DFT results

* AlIn2Y2N5 (#166): GGA-PBEsol (remark: without LO-TO splitting) top zone-centre optical mode 622 cm-1
* TlKI2 (#160), +4.5% uniaxial strain along [11-20]: SG4 volume per atom 44 Å3/atom
* ordered GaP0.75As0.25 (#156), +1% biaxial strain in the (11-20) plane: HSE calculated smallest direct gap 1.785 eV
* Ca6PtO8 (Fm-3m): SCAN electron band mass 0.74 m₀
* AgLaSr2F8 (#139): r²SCAN volume per atom 16 Å3/atom
* K3RbSeSO6 (#156): GGA-PBEsol (remark: doubtful: the cell is unstable against strain in DFT) single-crystal elastic constant C11 26.61 GPa, single-crystal elastic constant C12 43.66 GPa, single-crystal elastic constant C13 20.33 GPa, single-crystal elastic constant C33 33.91 GPa, single-crystal elastic constant C44 -7.87 GPa
* Ag2VPO6 (C2/m), at 2 GPa: GGA-PBEsol volume per atom 12 Å3/atom [experiment: Ag2VPO6 (C2/m) at ambient pressure: volume 12.33 Å³/atom (diffraction)]
* Ga3InTeSe3 (#8): LDA formation energy from the elements -0.4 eV atom⁻¹